C10H10Cl4N2Zn (P21/c): calculated and measured properties

Volume: calculated: r2SCAN+D3(BJ)-ATM 12.3 Å³/atom; rVV10 12.3 Å³/atom; r2SCAN+D3(BJ) 12.2 Å³/atom | expt.: 12.59 Å³/atom (173 K, diffraction)